Simulation summary

formula, space group, system, method, cell volume per atom [Å³/atom], expt.
Mo4S4Se3Te, P3m1, -, PET-OMAD-S+D3(BJ) (machine-learned potential), 17.9, -
AlNbO4, Cmmm, +1.6% biaxial strain in the (010) plane, PBE, 10.8, -
rhombohedral BiRuSc2O6, No. 146, -0.75% equibiaxial strain in (0001), MACE-MPA-0 (machine-learned potential), 12.8, -
HfZrS2Se2, P-3m1, -, PBE+D3(BJ), 22.9, -
trigonal Sn4VS9Se, No. 156, +2.4% equibiaxial strain in (0001), PBE+D3(BJ), 22.1, -
orthorhombic Al2CuAg2, No. 71, -, PET-MAD-S 1.6 (machine-learned potential), 15.5, -
hexagonal Ga3NO3, No. 176, +1.2% equibiaxial strain in (10-10), PET-MAD-S 1.6 (machine-learned potential), 13.2, -
cubic AlMo6Ti, No. 200, -, EAM (force field), 16.4, -
orthorhombic ordered In0.75Ga0.25As, No. 25, -, SevenNet-0 (machine-learned potential), 28.1, -
TaAl2, P6222, at 16 GPa, AM05, 14.9, -
tetragonal YSc2N3, No. 139, -, PBEsol, 12.3, -
orthorhombic ordered AuBr0.5I0.5, No. 38, +1% equibiaxial strain in (010), PBE+D3(BJ), 28.5, -
D022 Pd3Nb, No. 139, +2.4% equibiaxial strain in (100), r²SCAN, 15.6, unstrained Pd3Nb (I4/mmm): volume = 15.01 Å³/atom (diffraction)
CaAgCoAs2, I-4m2, -0.5% biaxial strain in the (001) plane, SevenNet-l3i5 (machine-learned potential), 19.0, -
hexagonal NbC, No. 194, -, vdW-DF2, 14.1, NbC (Fm-3m): volume = 11.16 Å³/atom (diffraction)
LiInCl4, R-3m, at 2 GPa, PBE, 22.2, -